Computed values

## MoP (P-6m2)
SCAN results
mean atomic volume: 14.3 Å^3/atom
lab value: volume = 14.35 Å³/atom (diffraction)